{"compound": "Ti2Pt2SnSi", "space_group": "R3m, No. 160", "method": "revTPSS", "mean atomic volume [Å³ per atom]": 18.1}
{"compound": "NbZrCGe", "space_group": "P-6m2, No. 187", "method": "DFT (PBEsol)", "remark": "without LO-TO splitting", "ω_max(Γ) [1/cm]": 595}
{"compound": "AlB2-type ScB2", "space_group": "P6/mmm", "method": "vdW-DF2", "mean atomic volume [Å³ per atom]": 10.3, "expt.": "volume = 10.08 Å³/atom (diffraction)"}
{"compound": "Tl4Au4Se2TeS", "space_group": "Imm2", "method": "DFT (r2SCAN)", "calculated electronic band gap [eV]": 0.71}
{"compound": "TiO", "space_group": "P-62m", "system": "+4.5% biaxial strain in the (0001) plane", "method": "GFN1-xTB (tight binding)", "remark": "without LO-TO splitting", "ω_max(Γ) [1/cm]": 402}
{"compound": "RuPt5", "space_group": "Cmmm, No. 65", "method": "SOGGA11", "mean atomic volume [Å³ per atom]": 14.9}
{"compound": "HfTa3P4", "space_group": "Pm-3m, No. 221", "method": "DFT-LDA", "mean atomic volume [Å³ per atom]": 15.9}
{"compound": "Sc2AlGaN4", "space_group": "C2/m, No. 12", "method": "DFT (r2SCAN)", "mean atomic volume [Å³ per atom]": 10.1}
{"compound": "VCo3Te4", "space_group": "P-43m", "method": "DFT-LDA", "isotropic shear modulus μ (Hill approximation) [GPa]": 19.97, "E_VRH [GPa]": 53.78, "elastic stiffness constant C11 [GPa]": 79.55, "elastic stiffness constant C12 [GPa]": 47.71, "elastic stiffness constant C44 [GPa]": 23.24, "Hill-averaged Poisson ratio": 0.346}
{"compound": "Zn3Se2Te", "space_group": "Imm2, No. 44", "system": "+1.5% biaxial strain in the (001) plane", "method": "Stillinger-Weber (force field)", "strain energy [meV per atom]": 3.695, "mean in-plane stress (negative in compression) [GPa]": 1.568}
{"compound": "zircon LuVO4", "system": "+1.2% uniaxial strain along [001]", "method": "DFT-LDA", "calculated smallest direct gap [eV]": 2.803, "expt.": "unstrained LuVO4 (I41/amd): band gap = 3.87 eV (luminescence excitation spectra)"}
{"compound": "LaAuSe2", "space_group": "C2/m", "system": "-1% biaxial strain in the (001) plane", "method": "DFT (PBEsol)", "calculated smallest direct gap [eV]": 1.088}